Crystal  Space group  System  Functional  Remark  top zone-centre optical mode [cm⁻¹]  experiment
monoclinic Co2Pt2Cu3  #12  -  MACE-MPA-0 (machine-learned potential)  without LO-TO splitting  224  -
monoclinic PbMgSn2SeS3  #8  -  PET-OMat-S (machine-learned potential)  without LO-TO splitting  240  -
orthorhombic HfIrSi  #62  -  vdW-DF2  without LO-TO splitting  361  -
InGa3Al4N2As6  Cm  -  SevenNet-0 (machine-learned potential)  without LO-TO splitting  406  -
tetragonal CoNi2Cu2Al5  #99  -  DFT-HSE06  without LO-TO splitting  378  -
orthoenstatite-type magnesium metagermanate  -  -2.25% isotropic strain within the (001) plane  DFT-r2SCAN  without LO-TO splitting  935  unstrained MgGeO3 (Pbca): highest zone-centre phonon 903 cm⁻¹ (powder, micro-Raman spectroscopy)
FeAgCu2  I-4m2  -  EAM (force field)  without LO-TO splitting  226  -
PbBi2HfO6  R3  -  DFT-PBEsol  without LO-TO splitting  607  -
rhombohedral Nb3Sb2  #166  -  DFT-PBEsol  without LO-TO splitting  240  -
orthorhombic PbHg3SeTe3  #25  -  PET-OMat-S+D3(BJ) (machine-learned potential)  without LO-TO splitting  138  -
tetragonal Sc3ZrNi2  #123  -  MACE-MPA-0 (machine-learned potential)  without LO-TO splitting  205  -
rhombohedral Al7PBi2Sb4  #160  -  PET-OMAD-S (machine-learned potential)  without LO-TO splitting  412  -
monoclinic Cs4NiPtSe4  #8  -  SevenNet-l3i5 (machine-learned potential)  without LO-TO splitting  210  -
orthorhombic MoRu2Co  #25  -  SevenNet-l3i5 (machine-learned potential)  without LO-TO splitting  226  -
tetragonal BAl4N2P3  #119  -  MACE-MPA-0 (machine-learned potential)  without LO-TO splitting  527  -
YPd4Cu2Si  R-3m  -  PET-OMAD-S (machine-learned potential)  without LO-TO splitting  404  -
tetragonal HfTiAg  #107  -  DFT-PBEsol  without LO-TO splitting  248  -
TiTaRh5Pt  Pmm2  -  DFT-HSE06  without LO-TO splitting  247  -
tetragonal AgRuNi2C  #123  -  DFT-HSE06  without LO-TO splitting  522  -
K2O  -  sheet  optB88-vdW  without LO-TO splitting  310  -
tetragonal FeRh4Zn2Sn  #123  -  MACE-MPA-0 (machine-learned potential)  without LO-TO splitting  216  -
tetragonal CFN  #129  -  rVV10  without LO-TO splitting  2283  -
Cu2HgSiTe3S  Pc  -  PET-MAD-S 1.6+D3(BJ) (machine-learned potential)  without LO-TO splitting  463  -
tetragonal TiSiC2  #115  -  PET-MAD-S 1.6 (machine-learned potential)  without LO-TO splitting  747  -
trigonal Ta3MoN2  #156  -  PET-MAD-S 1.6 (machine-learned potential)  without LO-TO splitting  554  -
Np  P4/nmm  +3% biaxial strain in the (001) plane  DFT-r2SCAN  without LO-TO splitting  127  -
hexagonal BaNi2Ga  #194  -  DFT-PBEsol  without LO-TO splitting  256  -
cubic NbIrCu4  #216  -  PET-OMat-S (machine-learned potential)  without LO-TO splitting  380  -
Ba2Pd3P3  Immm  -  PET-OMat-S (machine-learned potential)  without LO-TO splitting  302  -
hexagonal ZrPtIn  #189  -  MACE-MPA-0 (machine-learned potential)  without LO-TO splitting  183  -
double perovskite LiLa2TaO6  -  -  revPBE0  without LO-TO splitting  741  -
C5H4Cl2OS2  C2/c  -  SevenNet-0+D3(BJ) (machine-learned potential)  without LO-TO splitting  3165  -